crystal; symmetry; case; theory; remark; result; measured
(010) Na2Bi2S3Te surface; Cm; film thickness 6.3 Å; GGA-PBE; -; IP 4.61 eV; -
ZrAl2Ru3; P-3m1; -; AM05; -; DOS near E_F (about ±0.4 eV) 0.601 states/eV per atom; -
(11-20) Sn2GeSi surface; R3m; film thickness: 6.4 Å, termination: H; HSEsol; -; calculated band gap 1.79 eV; -
GeSi3; P3m1; -; r²SCAN; -; "G_H 65.76 GPa; Hill-averaged Young's modulus 158.9 GPa; C11 189.7 GPa; C12 48.94 GPa; C13 30.98 GPa; C33 216.3 GPa"; -
(111) fcc Ag surface; -; film thickness 4.8 Å; SCAN; doubtful: it includes the strain energy of another functional's geometry; surface energy per unit area 0.96 J/m^2; Ag (Fm-3m): mean surface energy 1.14 J/m² (crystal-vapor)
MgIn2Sb; Cm; -; PBE+D3(BJ); -; "DOS near E_F (about ±0.2 eV) 0.318 states/eV per atom; ⟨v_F⟩ 8.256 10⁵ m/s"; -
(111) L12 LaSn3 surface; -; film thickness 13.7 Å; GGA-PBEsol; -; E_vac − E_F 3.71 eV; -
Ca; -; (110) film, approximately 14 Å thick; GGA-PBEsol; -; "unit-cell parameter a 3.857 Å; b-axis length 5.455 Å; mean nearest-neighbor separation 3.792 Å; z_max − z_min of the atomic positions 11.41 Å"; -
SnSTe; F-43m; (001) surface, 16.9 Å film; GGA-PBE; -; calculated band gap 0.00 eV; -
InGa4AlSb6; P3m1; cadmium at the gallium position (CdGa) (site 4 of 4), substitution level 1/12; GGA-PBE; -; energy of substitution 0.49 eV; -
BiSbSeTe2; C2/m; sheet, 2-layer; r²SCAN+rVV10; -; IP 5.03 eV; -
Hg3STe2; P3m1; -; GGA-PBE; -; volume 33.4 Å^3/atom; -
V2PAsS6; Cm; sheet, 1 layer; PBE+D3(BJ); doubtful; E_vac − E_F 4.93 eV; -
Ga5N2Sb3; C2; -; GGA-PBEsol; -; "density ρ 6.189 g/cc; mean nearest-neighbor separation 2.182 Å; unit-cell parameter a 11.84 Å; b-axis length 5.423 Å; c-axis length 8.474 Å; lattice parameter β (conventional cell) 133.0 °"; -
(100) LaIrNiAs2 surface; P4/nmm; film thickness 4.4 Å; GGA-PBE; -; surface energy per unit area 0.86 J/m^2; -
Sn3S2Te3Se; -; sheet; GGA-PBEsol; doubtful; EA 5.36 eV; -
FeCoNi; I4mm; -; EAM (force field); -; bulk elastic modulus 155 GPa; FeCoNi (alloy, Fm-3m): bulk modulus 177 GPa (from single-crystal sound velocities)
Li8SeS3; Pm-3m; -; GGA-PBE; -; volume 16.1 Å^3/atom; -
La2PtAuAl6; Cm; -; GGA-PBEsol; -; ΔE_f -0.76 eV atom⁻¹; -
ferrite (Fe); -; (001) surface plane, film thickness 8.5 Å; GGA-PBE; doubtful; DOS near E_F (about ±0.2 eV) 1.171 states/eV per atom; -
MoTe2; -; neutral tellurium monovacancy (VTe) in a sheet, calculated in a cell of 36 atoms; GGA-PBE; -; IP 4.89 eV; -
(111) antifluorite Mg2Pb surface; -; film thickness 4.0 Å; GGA-PBE; -; EA 3.54 eV; -
NbWCo4; F-43m; vanadium at the tungsten position, substitution level 1/4; GGA-PBEsol; -; "unit-cell parameter a 6.589 Å; mean dopant-site bond length (CN = 16) 2.752 Å; ΔV/V (per-atom volumes) -0.527 %"; -
BN; F-43m; (110) surface, 16.7 Å film; DFT-LDA; -; IP 6.95 eV; -